Ca₃W₂N₆ (space group I4/mmm), -3.6% equibiaxial strain in (001) / DFT-PBEsol / volume per atom 13 Å³/atom
K2GeSnBi2 (space group P3m1) / optB86b-vdW / volume per atom 36 Å³/atom
Sr4SbBiO (space group I4mm) / DFT (r2SCAN) / volume per atom 31 Å³/atom
ZrRuRhGa (space group F-43m) / SevenNet-l3i5 (machine-learned potential) / volume per atom 16 Å³/atom
Zr₂Sn₃S₁₀ (space group P3̄m1) / HSE06+D3(BJ) / volume per atom 22 Å³/atom
zircon-type LuVO4 (space group I41/amd) / HISS / volume per atom 13 Å³/atom; vs experiment: volume = 12.80 Å³/atom (298 K, diffraction)
Ti₄LiCu (space group Cmmm) / PET-OMat-S (machine-learned potential) / volume per atom 16 Å³/atom
CaGa₂Se₂Te₂ (space group Cccm) / PET-OMAD-S (machine-learned potential) / volume per atom 27 Å³/atom
MgZrRu₄ (space group F4̄3m), +3% equibiaxial strain in (001) / BLYP / volume per atom 17 Å³/atom
Li₆NO₅I (space group F4̄3m) / vdW-DF2 / volume per atom 11 Å³/atom
Ca3GeO5 (space group P-43m) / r2SCAN+rVV10 / volume per atom 14 Å³/atom
CdPbSSe (space group P6̄m2) / DFT (r2SCAN) / volume per atom 25 Å³/atom
ScIn₂N₃ (space group P3m1), +2% equibiaxial strain in (0001) / DFT (r2SCAN) / volume per atom 16 Å³/atom
MgZnS2 (space group P-4m2), -1% biaxial strain in the (001) plane / OFR2 / volume per atom 21 Å³/atom
L21 MnNi₂Sb / SevenNet-0 (machine-learned potential) / volume per atom 14 Å³/atom; vs experiment: volume = 13.50 Å³/atom (diffraction)
PNO₂F₆ (space group Cmmm), at p = 0.5 GPa / rVV10 (remark: doubtful: two programs disagree under rVV10) / volume per atom 12 Å³/atom
Zr₂CuP (space group Amm2) / AM05 / volume per atom 17 Å³/atom
InAl₄P₄N (space group R3m) / DFT-PBEsol / volume per atom 19 Å³/atom
Hg₂SnSiAs₄ (space group I4̄), +2% equibiaxial strain in (001) / r2SCAN+rVV10 / volume per atom 26 Å³/atom
M'-type LuTaO₄, -2.4% equibiaxial strain in (100) / PET-OMat-S (machine-learned potential) / volume per atom 12 Å³/atom; vs experiment: unstrained LuTaO4 (P2/c): volume = 11.92 Å³/atom (diffraction)
FrK₄Br₅ (space group Immm) / PET-MAD-S 1.6+D3(BJ) (machine-learned potential) / volume per atom 39 Å³/atom
SrZnO₂ (space group Pnma) / SevenNet-0 (machine-learned potential) / volume per atom 14 Å³/atom; vs experiment: volume = 13.90 Å³/atom (diffraction)
Ta2Pd (space group I4/mmm) / PET-OMat-S (machine-learned potential) / volume per atom 17 Å³/atom
hexagonal WSi2 (space group P6222), -1% biaxial strain in the (10-10) plane / DFT (r2SCAN) / volume per atom 13 Å³/atom; vs experiment: unstrained WSi2 (I4/mmm): volume = 13.48 Å³/atom (diffraction)